MgHgS2 (space group P3m1); PBEsol (remark: doubtful); ε_s: 11.8
SrPdH6 (space group R-3m); PBEsol; ε_s: 13.9
Li3N (space group P6/mmm); r2SCAN+D4; ε_s: 9.8 [measured: static permittivity 6 (along c, infrared reflectivity)]
Be2Zn2S3Se (space group P3m1); PBEsol; ε_s: 8.6
anatase TiO2 (space group I41/amd); PBEsol; ε_s: 48.6 [measured: static permittivity 31 (anatase, 298 K, at 1 MHz)]
scheelite-type KTcO4 (space group I41/a), +1.6% biaxial strain in the (001) plane, other dimensions held; PBEsol; ε_s: 6.1
SrCaTi2N4 (space group P4mm); PBEsol (remark: doubtful); ε_s: 35.4
KP3O8 (space group C2/m); PBEsol; ε_s: 7.2